WC gives Al4Ag2PtIr (P4mm) a DOS near EF (about ±0.2 eV) of 0.312 states/eV per atom. HSE12s gives FeCoPd4Cu10 (C2/m) (on the lattice of FeCoPd4Ni10) a DOS near EF (about ±0.4 eV) of 0.233 states/eV per atom, a spin polarization near the Fermi level of -13.70 % and a maximum atom-resolved spin moment of 3.547 μB. Experimentally, AuCs (Pm-3m) at ambient pressure has a volume of 38.60 Å³/atom (293 K, diffraction). rev-vdW-DF2 gives AuCs (Pm-3m) (at 4 GPa) a volume per atom of 32.9 Å³/atom. SevenNet-l3i5 (machine-learned potential) gives Cu3Fe (I4/mmm) a stiffness matrix element C44 of 78.55 GPa, a polycrystalline Poisson's ratio ν (Hill average) of 0.361, a speed of sound (longitudinal, polycrystalline) of 4.702 km/s, a speed of sound (shear waves, polycrystal) of 2.193 km/s and an elastic-constant Debye temperature TD of 320.6 K. PET-OMat-S (machine-learned potential) predicts that AlPu3 (P4mm) (+1.2% biaxial strain in the (001) plane) has a volume per atom of 21.3 Å³/atom. In the lab, unstrained CdS (F-43m) shows a volume of 24.81 Å³/atom (diffraction). HSE06 predicts that rock-salt CdS (Fm-3m) (+3.6% biaxial strain in the (111) plane) has a volume per atom of 21.1 Å³/atom. PBE0 gives SnCdNaKS4 (I-4) (I-4 order with 33% unlike pairs) a calculated energy gap of 1.91 eV. PBEsol gives Rb2AgNbO4 (I-42m) (on the lattice of Rb2KNbO4) a nearest-neighbor distance averaged over all atoms of 2.183 angstrom and a mean bond length between the Ag site and its 4 nearest neighbours of 2.640 angstrom.